formula; symmetry; case; theory; remark; result; lab value
Hf2PtSe6; R-3; -; r²SCAN+D3(BJ); -; enthalpy of formation -1.11 eV per atom; -
tetragonal Ca2PdH4; No. 139; -; MACE-MPA-0 (machine-learned potential); -; enthalpy of formation -0.62 eV per atom; -
LuTi2Al3Ga; Fmm2; -; r²SCAN+SOC; -; "mean density of states in a window of roughly ±0.4 eV centred on E_F 0.799 states/eV per atom; LuTi2Ga4–LuTi2Al4 mixing energy (I4/mmm endmembers as reference) -3.351 meV atom⁻¹"; -
Li2CdI4; P-42m; -; PET-OMat-S (machine-learned potential); -; enthalpy of formation -1.08 eV per atom; -
tetragonal SrHgF4; No. 123; -; r2SCAN; doubtful; harmonic mean of the directional hole effective masses 2.276 m_e; -
tetragonal PtMn; No. 123; uniaxially strained by -1.6% along [001]; MACE-MPA-0 (machine-learned potential); -; V/N 15.0 Å3/atom; unstrained PtMn (P4/mmm): volume 14.66 Å³/atom (diffraction)
cubic ZnO2; No. 205; under biaxial strain of +3% in the (001) plane; LDA+U; -; lowest optical-branch frequency at the BZ center (negative for an imaginary mode) 140.7 cm-1; -
rhombohedral ordered BaSe0.5Te0.5; No. 160; -; PBEsol; without LO-TO splitting; ω_max(Γ) 126 cm-1; -
tetragonal CoSb2; No. 140; -; HSE06; -; enthalpy of formation 0.39 eV per atom; CoSb2 (P21/c): formation enthalpy -54 kJ/mol (298 K)
rhombohedral Pb2MgSnTe4; No. 160; under biaxial strain of +1% in the (11-20) plane; HSE06; -; lowest optical-branch frequency at the BZ center (negative for an imaginary mode) 34.64 cm-1; -
CdZn2SSe2; Cm; +3% uniaxial strain along [100]; PBEsol; -; "elastic strain energy 5.344 meV atom⁻¹; stress along the uniaxial loading direction (positive for tension) 2.514 GPa"; -
LaAuO; P4/nmm; -; PBEsol; -; V/N 19.9 Å3/atom; -
Cd2Sn2SSe3; P3m1; -; HSE06; -; calculated energy gap 1.06 eV; -
trigonal InAl3NAs3; No. 156; -; HSE06; -; calculated energy gap 0.00 eV; -
tetragonal Cs4OCl2; No. 139; -; N12; -; V/N 41.4 Å3/atom; -
TaGe; I41md; on the lattice of TaP; TM; -; "mean density of states in a window of roughly ±0.2 eV centred on E_F 0.781 states/eV per atom; mean carrier speed at the Fermi energy 2.549 10⁵ m/s"; -
wurtzite ZnSe; P63mc; +1% biaxial strain in the (11-20) plane; PBEsol; -; "lowest optical-branch frequency at the BZ center (negative for an imaginary mode) 56.33 cm-1; average lattice thermal conductivity at 300 K 15.67 W/m·K; κ_L (⊥ c, 300 K) 15.42 W/m·K; lattice thermal conductivity κ_L along c at 300 K 16.18 W/m·K; average lattice thermal conductivity of the isotopically pure crystal at 300 K 16.41 W/m·K"; unstrained ZnSe (F-43m): thermal conductivity 18 W/(m K) (polycrystal, CVD), thermal conductivity 18 W/(m K) (300 K, CVD material)
tetragonal AgInS2; -; under biaxial strain of -1.5% in the (001) plane; r2SCAN; -; "elastic strain energy 1.576 meV atom⁻¹; average in-plane stress (σ_xx + σ_yy)/2 (tensile > 0) -0.672 GPa"; -
orthorhombic ordered Sc0.25Ga0.25Al0.5N; No. 65; +1.5% axial strain along [100] at fixed cross-section; HSE06; -; "mean nearest-neighbour distance 2.086 Å; shortest Al–neighbor distance in the first coordination shell 2.099 Å; largest Al–ligand distance in the first coordination shell 2.124 Å"; -
trigonal ordered Cd0.25Zn0.75Se0.75Te0.25; No. 156; -; PET-MAD-S 1.6 (machine-learned potential); -; bulk modulus 53 GPa; -
orthorhombic Na2PtSe2; No. 36; -; HSE06; -; "length of lattice vector a 3.703 Å; cell parameter along the b axis 10.81 Å; lattice parameter c 11.38 Å; ρ 5.813 g/cm^3; mean nearest-neighbour distance 2.675 Å; shortest Pt–neighbor distance in the first coordination shell 2.470 Å"; -
monoclinic SnPbGe10; No. 8; -; HSE06; -; "mean density of states in a window of roughly ±0.4 eV centred on E_F 0.050 states/eV per atom; SnGe5–PbGe5 mixing energy (P3m1 endmembers as reference) 1.044 meV atom⁻¹"; -
trigonal Ir4SO3Cl4; No. 156; -; rVV10; -; enthalpy of formation -0.38 eV per atom; -
Sc2TaZn6; P6/mmm; -; PBEsol; -; "C33 153.9 GPa; C44 67.91 GPa; ν (Hill average) 0.239; polycrystalline P-wave velocity 5.130 km/s; transverse sound velocity v_t of the polycrystalline aggregate 3.003 km/s; Debye temperature from elastic constants 394.6 K"; -